HSE06 predicts that ordered Mg₀.₂Zn₀.₈O (I4/mmm, #139) (under biaxial strain of -0.75% in the (100) plane) has a calculated minimum direct band gap of 4.174 eV. Experiment gives Mg0.2Zn0.8O (alloy, Fm-3m) a smallest direct gap of 4.73 eV (film, abstract says band gap).

r2SCANh gives Li₃BrICl (Cc, #9) (under biaxial strain of -0.75% in the (100) plane) a calculated minimum direct band gap of 5.654 eV.

HSE06 gives ZnTl₂Se₄ (P4̄2m, #111) a calculated minimum direct band gap of 0.870 eV and a directionally averaged hole effective mass (harmonic mean) of 0.227 m_e.

HSE06 gives BaMg₂O₃ (P3̄m1, #164) a calculated minimum direct band gap of 2.929 eV.

DSH predicts that BaSrTiS₄ (P2₁/m, #11) has a calculated minimum direct band gap of 3.980 eV.

r²SCAN predicts that B₄PAsSb₂ (R3m, #160) has a calculated minimum direct band gap of 1.411 eV.

HSE06 predicts that InAl2N3 (Imm2) (+0.5% biaxial strain in the (010) plane) has a calculated minimum direct band gap of 2.994 eV.

DD-r2SCANH predicts that rock-salt TlBr (Fm-3m) has a calculated minimum direct band gap of 3.590 eV. As measured, TlBr (CsCl structure, Pm-3m) has a smallest direct gap of 3.02 eV (4.2 K, X6+ to X6-).